Simulation summary

Crystal & Symmetry & Functional & Bulk modulus [GPa] & experiment \\
\hline
dhcp lanthanum metal & P6$_3$/mmc, #194 & HSEsol & 26 & bulk modulus = 24.3 GPa (298 K, isothermal) \\
beta-silver monoiodide & P6$_3$mc, #186 & LAK & 26 & bulk modulus = 24 GPa (295 K) \\
rhombohedral bismuth iron oxide & R3c, #161 & PBEsol, Reuss's bound, as under hydrostatic pressure & 108 & bulk modulus = 100 GPa (powder, synchrotron XRD in a diamond anvil cell at room temperature) \\
body-centered cubic molybdenum & - & PBE+D3 & 279 & bulk modulus = 261.2 GPa (bcc, polycrystal, 293 K) \\
CsH2PO4 & P21/m & vdW-DF3-opt2 & 26 & - \\
rhombohedral B4C & R-3m & r2SCAN0 & 243 & bulk modulus = 253.7 GPa (298 K) \\
chalcopyrite cadmium germanium diarsenide & I$\bar{4}$2d, #122 & PBE+D3 & 59 & bulk modulus = 70 GPa \\
antifluorite dimagnesium silicide & - & BLYP & 50 & bulk modulus = 57 GPa \\
B2 CdTm & - & vdW-DF2 & 53 & - \\
CeOs$_4$P$_{12}$ & Im$\bar{3}$, #204 & revTPSS & 188 & bulk modulus = 150 GPa (filled skutterudite, LaFe4P12 type, x-ray diffraction) \\
hcp elemental terbium & - & BEEF-vdW & 41 & bulk modulus = 38.7 GPa (α, 298 K) \\
CdSb & Pbca & r2SCAN+D3 & 49 & - \\
barite-type barium chromate(VI) & - & LAK & 58 & bulk modulus = 53.3 GPa (powder, synchrotron X-ray diffraction in a diamond-anvil cell with helium) \\
K2SO4 & Pnma & revPBE & 16 & - \\
HgTe (mercury(II) telluride) & F$\bar{4}$3m, #216 & HSEsol & 46 & bulk modulus = 44 GPa (zincblende) \\
BaMgF$_4$ (barium magnesium tetrafluoride) & Cmc2$_1$, #36 & BLYP, Reuss's bound, as under hydrostatic pressure & 53 & bulk modulus = 60.65 GPa (orthorhombic, 293 K, adiabatic, Hill average of single-crystal constants, ultrasonic pulse) \\
C49 zirconium disilicide & - & MS2 & 131 & - \\
Os & P63/mmc & PET-OMAD, Reuss's bound at 300 K, on a structure that the potential relaxed and DFT didn't & 365 & bulk modulus = 372.65 GPa (298 K) \\
AlN$_3$Ti$_4$ MAX phase & - & optB88-vdW & 200 & bulk modulus = 216 GPa (powder, synchrotron X-ray diffraction in a diamond anvil cell to 55 GPa) \\
B1 columbium carbide & - & r2SCAN & 313 & bulk modulus = 281 GPa (powder, synchrotron X-ray diffraction in a diamond anvil cell to 38 GPa) \\
TiBe$_{12}$ (titanium dodecaberyllide) & I4/mmm, #139 & vdW-DF3-opt2 & 129 & bulk modulus = 123 GPa \\
rock-salt HfN & Fm-3m & HSE06+D3 & 306 & bulk modulus = 260 GPa \\
BaV$_2$O$_6$·H$_2$O & P2$_1$2$_1$2$_1$, #19 & SCAN, Reuss's bound, as under hydrostatic pressure & 32 & - \\
rock-salt magnesium monosulfide & - & PET-OMAD, Reuss's bound at 300 K, on a structure that the potential relaxed and DFT didn't & 67 & bulk modulus = 78.9 GPa \\
cubic BAs & F-43m & r2SCANh & 145 & bulk modulus = 148 GPa (zinc blende) \\
Y$_3$Fe$_5$O$_{12}$ (yttrium iron garnet) & Ia$\bar{3}$d, #230 & r2SCAN+D3 & 168 & bulk modulus = 163.1 GPa (garnet, single crystal, 298 K, from single-crystal stiffnesses) \\
Nb (columbium) & Im$\bar{3}$m, #229 & PBEsol, Reuss's bound at 300 K, on the crystal relaxed again in that & 177 & bulk modulus = 171.8 GPa (single crystal, from measured elastic constants) \\
cubic trihafnium tetranitride & I$\bar{4}$3d, #220 & HSE06 & 225 & bulk modulus = 227 GPa (powder, compression measurements) \\
rock-salt potassium fluoride & - & revPBE & 23 & bulk modulus = 30.22 GPa (NaCl structure, ultrasonic) \\
Th3P4-type La$_3$S$_4$ & - & MS2 & 82 & bulk modulus = 74 GPa \\
ferrosilite (iron(II) metasilicate) & Pbca, #61 & HSE06, Reuss's bound, as under hydrostatic pressure & 73 & bulk modulus = 101 GPa (ferrosilite (orthopyroxene)) \\
layered perovskite SRO214 & I4/mmm, #139 & revPBE & 122 & - \\